Simulation summary

ZnGeSe2 (space group P3m1) | rev-vdW-DF2 | formation energy: -0.42 eV per atom
CaPdCu4 (space group F-43m) | HSE06 hybrid DFT (remark: without LO-TO splitting) | highest phonon wavenumber at q = 0 (without LO–TO splitting): 269 cm^-1
niobium monoxide (space group Pm-3m), at 7.5 gigapascals | r2SCAN meta-GGA | resistivity ρ at 300 K: 16.2 uOhm cm; vs experimental value: NbO (Pm-3m) at ambient pressure: resistivity = 21 μΩ cm (295 K)
Cu3AgIn (space group Cm) | DFT (PBEsol) | longitudinal sound velocity v_l (polycrystalline): 4.149 km s⁻¹ | v_t (polycrystal): 1.691 km s⁻¹ | Debye temperature Θ_D from the average sound velocity: 234.9 K